According to MACE-MPA-0 (machine-learned potential), hafnium titanate (space group P-4m2, no. 115) has an atomic volume of 10.7 Å³ per atom.
At the PBEsol level, silver copper sulfide (space group Cmcm, no. 63) (uniaxially strained by -2.4% along [100]) shows an atomic volume of 17.6 Å³ per atom. As measured, unstrained AgCuS (Cmcm) has a volume of 18.00 Å³/atom (diffraction).
At the SevenNet-0 (machine-learned potential) level, praseodymium copper sulfide (Pr2CuS4) (space group I4/mmm, no. 139) shows an atomic volume of 21.5 Å³ per atom.
At the PBEsol level, Zn2SnSiO6 (space group R3, no. 146) ((0001) biaxial strain, ε = -1.2%) shows an atomic volume of 10.0 Å³ per atom.
According to PBEsol, wurtzite indium(III) arsenide (space group P63mc, no. 186) ((0001) biaxial strain, ε = -2%) has an atomic volume of 27.4 Å³ per atom. As measured, unstrained InAs (F-43m) has a volume of 27.79 Å³/atom (diffraction).
At the SevenNet-l3i5 (machine-learned potential) level, the Fe-Co-Pt compound Fe6CoPt (space group P4/mmm, no. 123) shows an atomic volume of 12.1 Å³ per atom.
According to PBEsol, cubic perovskite cesium tin triiodide has an atomic volume of 46.8 Å³ per atom. Experimentally, CsSnI3 (Pnma) has a volume of 43.59 Å³/atom (300 K, diffraction).
At the GFN1-xTB (tight binding) level, In4P2AsSb (space group R3m) shows an atomic volume of 28.6 Å³ per atom.
According to GFN1-xTB (tight binding), CuCl (space group Fm-3m) has an atomic volume of 16.7 Å³ per atom. As measured, CuCl (P63mc) has a volume of 21.25 Å³/atom (diffraction).
According to SevenNet-l3i5 (machine-learned potential), zirconium dioxide (space group Pbcn, no. 60) has an atomic volume of 13.2 Å³ per atom. Measurements on ZrO2 (P21/c) find a volume of 11.73 Å³/atom (298 K, diffraction).
At the PBE+D3(BJ) level, TaSbSe5 (space group Pm, no. 6) shows an atomic volume of 32.4 Å³ per atom.
At the PBEsol level, RhCuAl4 (space group Cmmm) (at 15 GPa) shows an atomic volume of 14.7 Å³ per atom.
At the CHGNet 0.3.0 (machine-learned potential) level, Li3Ag3Sn2 (space group R3m) (+1% uniaxial strain along [1-100]) shows an atomic volume of 18.2 Å³ per atom.
At the PET-MAD-S 1.6 (machine-learned potential) level, hexagonal cesium magnesium trichloride (uniaxially strained by +0.75% along [0001]) shows an atomic volume of 28.8 Å³ per atom.
According to LDA, aluminum gallium arsenide (AlGaAs2) (space group Cm, no. 8) has an atomic volume of 22.4 Å³ per atom.
At the MEAM (force field) level, the Zr-Ag compound Zr2Ag (space group I4/mmm, no. 139) (at 4.5 GPa) (remark: doubtful: it relaxed to a cell whose proportions differ from the given one's by over 8%) shows an atomic volume of 20.4 Å³ per atom. As measured, Zr2Ag (I4/mmm) at ambient pressure has a volume of 21.08 Å³/atom (diffraction).